Computed values

We ran DFT-PBEsol on Al2SnTe (No. 122) and found that its elastic Debye temperature is 252.0 K.

We ran DFT-HSE06 on Cu2Hf4LaN8Y (No. 38) and found that its elastic Debye temperature is 507.7 K.

We ran DFT-PBEsol on LaMg2Pd (No. 63) and found that its elastic Debye temperature is 260.2 K.

We ran PET-OMat-S (machine-learned potential) on CoGaSn (No. 46) and found that its elastic Debye temperature is 304.7 K.

We ran MACE-MPA-0 (machine-learned potential) on CuGaO6SiSn (No. 146) and found that its elastic Debye temperature is 506.8 K.

We ran N12 on AgCu2Fr3Sb2 (No. 12) and found that its elastic Debye temperature is 97.70 K.

When TiCo (Cmcm) is calculated with DFT-PBEsol, the elastic Debye temperature is 443.9 K. In experiments on TiCo (Pm-3m), the Debye temperature is 400 K (from elastic constants, quoted from Siethoff).

We ran DFT-HSE06 on As4Co3IrTi4 (No. 215) and found that its elastic Debye temperature is 463.7 K.

When Ag2GaS3 (Cc) is calculated with DFT-PBEsol, the elastic Debye temperature is 208.8 K.

We ran SevenNet-0 (machine-learned potential) on CaCu4O6Sr (No. 25) and found that its elastic Debye temperature is 335.8 K.

We ran MACE-MPA-0 (machine-learned potential) on BaSr2Lu4O9 (R3) and found that its elastic Debye temperature is 369.3 K.

We ran MACE-MPA-0 (machine-learned potential) on CSi2Ti2V2 (No. 8) and found that its elastic Debye temperature is 515.5 K.